First-principles data

In experiments on BaZr0.5Sn0.5O3 (alloy, Pm-3m), the band gap is 4.2 eV (UV-vis diffuse reflectance at room temperature).
Q: What does LDA give for cubic Ba₂O₆SnZr (Fm-3m)?
A: The calculated band gap is 4.43 eV.

Q: What does GGA-PBEsol give for TiSiN2O (Cc)?
A: The elastic Debye temperature is 546.7 K.

Task: estimate the GGA-PBE result for cubic Dy₆Mg₄Ni₁₂Pd (Im-3m).
Answer: formation energy -0.41 eV/atom

Task: estimate the optB88-vdW result for monoclinic C₅Nb₆ ((001)-plane biaxial strain: +2.4%).
Answer: density of states within about 0.4 eV of the Fermi level 0.357 states/eV per atom